Calculated properties

Calculations on silver indium iodide (AgInI4) [P2/m] with PET-OMAD-S+D3(BJ) (machine-learned potential) yield a volume of 31.4 Å³ per atom. Calculations on thorium selenide (ThSe3) [P21/m] with rVV10 yield a formation energy of -1.34 eV per atom. Calculations on beta-InSe with PBE0@PBE yield a calculated widest gap near the Fermi level of 1.735 eV and a calculated gap between filled and empty levels of 1.735 eV. In the lab, it shows a band gap of 1.27 eV (300 K, optical absorption). With rev-vdW-DF2, we obtain for a sheet of Sn2SSe [Pmc21] (2 layers) (remark: doubtful) an ionization potential of 4.46 eV. With PBE, we obtain for a (010) slab of FeAsCl [Pmn21] (11.4 Å film) (remark: doubtful: it includes the strain energy of another functional's geometry) a surface energy of 1.55 J/m². With PBEsol, we obtain for SnGeSi4O12 [C2] a hole mass (harmonic mean over directions) of 3.140 m_e and an energy of mixing from GeSi2O6 and SnSi2O6 in the C2 structure of 2.958 meV/atom. Calculations on GaAl4As4Sb [R3m] with PBE yield a formation energy of -0.37 eV per atom. With r2SCAN, we obtain for a neutral C-on-Si antisite (next to 2 C) in Si4CGe3 [Amm2] (32-atom cell) a density of states within about 0.4 eV of the Fermi level of 0.221 states/eV per atom. With PBE, we obtain for a neutral Sc vacancy in ScAg2Al [Fm-3m] (32-atom cell) a density of states within about 0.4 eV of the Fermi level of 0.433 states/eV per atom. Calculations on CaMg2Bi2 [P-3m1] with r2SCAN yield a calculated smallest direct gap of 1.160 eV. Calculations on the (11-20) surface of AgCuGa2O4 [P-6m2] (4.5 Å film) with SCAN yield an electron affinity of 4.17 eV. Calculations on a (100) slab of t-ZrO2 (9.0 Å film) with HSE06@PBE yield an electron affinity of 1.51 eV. Measurements on ZrO2 (phase not stated) find an electron affinity of 2.5 eV. Calculations on a neutral Ge-site vacancy in Ti2SiGe [Pmmm] (32-atom cell, from the pure elements) with MACE-MPA-0 (machine-learned potential) yield a formation energy of 1.80 eV. Calculations on a Zn dopant on an Al site in gallium aluminum phosphide (GaAlP2) [P3m1] (1 in 9) with SevenNet-0 (machine-learned potential) yield a substitution energy of 0.85 eV. Calculations on a neutral Ge-site vacancy (site 4 of 5) in SnGe5Si2 [P3m1] (32-atom cell) with PBE yield a mean outward shift of the defect site's first shell of neighbours of -0.296 Å and a largest shift of a host atom of 0.357 Å. With PBE, we obtain for Hf4CN3 [Pm-3m] a volume of 12.0 Å³ per atom. With PBEsol, we obtain for cobalt zinc telluride (CoZnTe2) [P-3m1] a formation energy of -0.08 eV per atom. With PBEsol, we obtain for orthorhombic Cu2GeSe3 a volume of 21.2 Å³ per atom. In experiments on Cu2GeSe3 (Cc), the volume is 21.48 Å³/atom (293 K, diffraction). With PBEsol, we obtain for a (10-10) slab of tantalum molybdenum nitride (TaMoN2) [P-3m1] (5.0 Å film) a work function of 4.70 eV. With PBEsol, we obtain for niobium chromium manganese phosphide (Nb2CrMnP2) [Pmn21] a lattice constant a of 3.501 Å, a lattice constant b of 6.183 Å, a lattice constant c of 7.221 Å, a density of 7.535 g/cm³, a mean distance to the nearest neighbour of 2.383 Å and a shortest distance between two atoms of 2.290 Å. Calculations on the (001) surface of SnSe2 [Fd-3m] (5.5 Å film) with PBE yield a surface energy of 0.21 J/m². Calculations on Pb substituting for Ag (site 2 of 2) in Ag3Cu3N2 [P-4m2] (1 in 12) with PBE yield a lattice constant a of 4.059 Å, a lattice constant c of 8.497 Å, a mean distance from the doped site to its 2 nearest neighbours of 2.665 Å and a change in volume per atom of 2.401 %. Calculations on tantalum niobium sulfide (TaNb3S8) [P-3m1] with r2SCAN+D3(BJ) yield a formation energy of -1.26 eV per atom. With r2SCAN, we obtain for a F dopant on an O site (site 2 of 2) in indium gallium oxide (In3GaO6) [R3] (1 in 24) (remark: doubtful: it includes the strain energy of another functional's geometry) a substitution energy of 0.01 eV.